When orthorhombic Mg2Hg2S3Te [Pmmm] is calculated with r2SCAN+rVV10 (remark: doubtful: it includes the strain energy of another functional's geometry), the formation energy is -0.74 eV per atom.
When MgZn3S2Se2 [Pmm2] (on the lattice of CdZn3S2Se2) is calculated with HSE12s, the bulk modulus is 58 GPa.
When orthorhombic CuOBr [Pna21] is calculated with r2SCAN (remark: doubtful: it includes the strain energy of another functional's geometry), the formation energy is -0.46 eV per atom.
We ran PBEsol on cubic HfFe2Al [Fm-3m] (+1% [110] uniaxial strain) and found that its magnetic moment is 0.22 μB per atom.
We ran HSE06 on trigonal Pb6SSe4Te [P3m1] ((0001) biaxial strain, ε∥ = +2.4%, ε⊥ = 0) and found that its theoretical smallest direct gap is 1.056 eV, its energy relative to the unstrained cell is 11.17 meV/atom and its mean in-plane stress, positive in tension is 2.399 GPa.
We ran r2SCAN on tetragonal Ba2GaNbO6 [P4/mmm] (-2.4% [100] uniaxial strain) and found that its theoretical smallest direct gap is 1.551 eV.
When YbFe2O4 (R-3m) is measured, the volume is 12.33 Å³/atom (diffraction). When rhombohedral YbFe2O4 [R-3m] is calculated with r2SCAN (remark: doubtful), the volume is 12.2 Å³ per atom.
We ran r2SCAN on trigonal In5AlP4Bi2 [P3m1] and found that its formation energy is -0.22 eV per atom.
When monoclinic Ca4Bi4O8IBr3 [Cm] ((010) plane strained biaxially by -1.5%) is calculated with SCAN0, the theoretical smallest direct gap is 5.275 eV.
We ran HSE06 on trigonal NaFeAlH6 [P312] ((0001) plane strained biaxially by -1.5%) and found that its strain normal to the (0001) plane is 0.933 %.
Experiment gives unstrained CsPbCl3 (Pm-3m) a volume of 35.22 Å³/atom (diffraction). We ran SCAN on cubic cesium lead chloride [Pm-3m] ((001) plane strained biaxially by -1%) and found that its volume is 35.4 Å³ per atom.
We ran MACE-MPA-0 (machine-learned potential) on hexagonal MgLu2B6 [P63/mmc] and found that its volume is 10.6 Å³ per atom.
We ran HSEsol on Ba2PbScTi2O9 [P-3m1] and found that its density of states within about 0.4 eV of the Fermi level is 0.434 states/eV per atom.
We ran rev-vdW-DF2 on Lu2GeBr2 [P-3m1] and found that its formation energy is -1.53 eV per atom.
When cubic Rb2InBiCl6 [Fm-3m] is calculated with PET-OMat-S (machine-learned potential), the volume is 37.3 Å³ per atom.
We ran RPA@r2SCAN on cubic MgTiNi4 [F-43m] and found that its formation energy is -0.28 eV per atom.